{"formula": "Ba2 O9 Sr1 Ti3", "sg": "Cmmm, No. 65", "case": "-2% biaxial strain in the (001) plane", "xc": "DFT (PBEsol)", "computed electronic band gap [eV]": 1.77}
{"formula": "O2 Sn1 Zn1", "sg": "P2_1/m, No. 11", "xc": "PBE0@PBE", "computed direct gap Eg,dir [eV]": 2.804}
{"formula": "C3 Si1", "sg": "R3m, No. 160", "xc": "DFT (PBE)", "crystallographic density Dx [g/cm³]": 3.250, "nearest-neighbor distance averaged over all atoms [Å]": 1.649, "a [Å]": 2.839, "lattice parameter c [Å]": 14.08, "average C-site bond length (4 nearest neighbors) [Å]": 1.724}
{"formula": "MgMn2Se3", "sg": "Cmcm", "case": "-1.5% biaxial strain in the (001) plane", "xc": "PET-OMat-S (machine-learned potential)", "cell volume per atom [Å³/atom]": 20.1}
{"formula": "Mo3 S8 W1", "sg": "Pmm2, No. 25", "case": "+2% biaxial strain in the (010) plane", "xc": "PBE+D3(BJ)", "a [Å]": 3.214, "cell length b [Å]": 12.01, "lattice parameter c [Å]": 5.567, "crystallographic density Dx [g/cm³]": 5.629, "nearest-neighbor distance averaged over all atoms [Å]": 2.414, "shortest W–X distance (X in the first shell) [Å]": 2.411}
{"formula": "B2 MgAg", "sg": "Pm-3m, No. 221", "experiment": "volume 16.85 Å³/atom (diffraction)", "xc": "SevenNet-0 (machine-learned potential)", "cell volume per atom [Å³/atom]": 18.6}
{"formula": "O4 Ti1 W1", "sg": "Cmmm, No. 65", "case": "+2% biaxial strain in the (010) plane", "xc": "CHGNet 0.3.0 (machine-learned potential)", "remark": "doubtful: it relaxed to a cell whose proportions differ from the given one's by over 8%", "strain energy [meV/atom]": 8.127, "average in-plane stress (tensile positive) [GPa]": 5.260}
{"formula": "Se7 Te1 W4", "sg": "P3m1, No. 156", "case": "-3.6% biaxial strain in the (0001) plane, other dimensions held", "xc": "PBE+D3(BJ)", "nearest-neighbor distance averaged over all atoms [Å]": 2.530, "shortest Se–X distance (X in the first shell) [Å]": 2.509, "longest Se bond length in the first coordination shell [Å]": 2.517}
{"formula": "tetragonal BaO2", "sg": "I4/mmm, No. 139", "case": "+1.6% biaxial strain in the (100) plane", "xc": "PBE0@PBE", "computed direct gap Eg,dir [eV]": 4.675}
{"formula": "Na6S5O", "sg": "P31m", "case": "-1% biaxial strain in the (0001) plane", "xc": "DFT (PBE)", "remark": "doubtful", "average ε∞": 3.643, "directionally averaged long-wavelength refractive index": 1.909}
{"formula": "F4 Li1 Mg1 Rb1", "sg": "P4/mmm, No. 123", "case": "at 8 GPa", "xc": "DFT-LDA", "effective mass of electrons [m_0]": 0.56}
{"formula": "Ge5 Sn1 V4", "sg": "I-4, No. 82", "xc": "AM05", "E_form [eV per atom]": 0.19}
{"formula": "Cd1 O2 Zn1", "sg": "P4/mmm, No. 123", "xc": "rVV10", "E_form [eV per atom]": -1.07}
{"formula": "D022 VPd3", "sg": "I4/mmm", "xc": "LAK", "density of states N(E) averaged over approximately EF ± 0.2 eV [states/eV per atom]": 0.629, "average electron speed at the Fermi level [10⁵ m/s]": 3.780, "spin polarisation in the vicinity of the Fermi level [%]": 36.41, "maximum atom-resolved spin moment [Bohr magnetons]": 1.050}
{"formula": "Sn1 Ta1 Te4", "sg": "P2/m, No. 10", "xc": "rev-vdW-DF2", "incompressibility [GPa]": 29}
{"formula": "Al3 Bi1 La2 O9", "sg": "Cmmm, No. 65", "xc": "LAK", "remark": "doubtful", "reciprocal of the direction-averaged inverse hole effective mass [m_0]": 1.354}
{"formula": "PrNi2Si3", "sg": "P6/mmm", "xc": "PET-OMat-S (machine-learned potential)", "cell volume per atom [Å³/atom]": 14.9}
{"formula": "TaWCN", "sg": "Pmm2", "xc": "SevenNet-l3i5 (machine-learned potential)", "softest optical mode frequency at q = 0 (negative if unstable) [cm⁻¹]": 80.77}
{"formula": "Cr1 K1 O2", "sg": "C2/m, No. 12", "case": "+2% biaxial strain in the (100) plane", "xc": "SCAN", "magnetic moment [Bohr magnetons per atom]": 0.00}
{"formula": "Cu1 In1 Li1 S3", "sg": "Imm2, No. 44", "xc": "DFT-LDA", "density of states N(E) averaged over approximately EF ± 0.2 eV [states/eV per atom]": 0.378}
{"formula": "Hf1 N5 Nb2 V2", "sg": "I4mm, No. 107", "xc": "SevenNet-l3i5 (machine-learned potential)", "E_form [eV per atom]": -1.10}
{"formula": "Hf2 O9 Pb3 Sn1", "sg": "Cm, No. 8", "xc": "revPBE", "remark": "doubtful", "effective mass of electrons [m_0]": 0.36}
{"formula": "O4 Sn1 Zn3", "sg": "P3m1, No. 156", "xc": "DFT (PBEsol)", "softest optical mode frequency at q = 0 (negative if unstable) [cm⁻¹]": 11.93}
{"formula": "Cd1 Hg7 S6 Te2", "sg": "P3m1, No. 156", "xc": "DFT-LDA", "remark": "doubtful: it includes the strain energy of another functional's geometry", "E_form [eV per atom]": -0.27}
{"formula": "Ga2 In1 O6 Sc1", "sg": "R3, No. 146", "case": "R3 order with 54% unlike pairs", "xc": "DFT (PBEsol)", "computed electronic band gap [eV]": 2.77}
{"formula": "As1 Ga1 In1 P1", "sg": "P-4m2, No. 115", "case": "+1.5% biaxial strain in the (001) plane, other dimensions held", "xc": "DFT (PBEsol)", "remark": "without LO-TO splitting", "maximum zone-center phonon frequency (no LO-TO splitting) [cm⁻¹]": 327}
{"formula": "B2 Ge1 Lu1 Ni2", "sg": "I4/mmm, No. 139", "xc": "DFT-LDA", "density of states N(E) averaged over approximately EF ± 0.2 eV [states/eV per atom]": 0.352}
{"formula": "rutile-type MgF2", "experiment": "volume 10.88 Å³/atom (diffraction)", "xc": "DFT-LDA", "cell volume per atom [Å³/atom]": 10.4}
{"formula": "Al1 O6 Y3", "sg": "R3, No. 146", "xc": "MACE-MPA-0 (machine-learned potential)", "softest optical mode frequency at q = 0 (negative if unstable) [cm⁻¹]": 149.9}
{"formula": "C5 Nb2 Ta3", "sg": "C2/m, No. 12", "case": "+1.2% biaxial strain in the (001) plane", "xc": "DFT (PBE)", "computed electronic band gap [eV]": 0.00}
{"formula": "GaAlAs2", "sg": "P3m1", "case": "P3m1 order with 50% unlike pairs", "xc": "GFN1-xTB (tight binding)", "cell volume per atom [Å³/atom]": 22.8}
{"formula": "O3 Si1 Zn1", "sg": "Ibam, No. 72", "case": "-2.25% biaxial strain in the (001) plane, other dimensions held", "xc": "PET-OMAD-S (machine-learned potential)", "strain energy [meV/atom]": 1.394, "average in-plane stress (tensile positive) [GPa]": -0.695}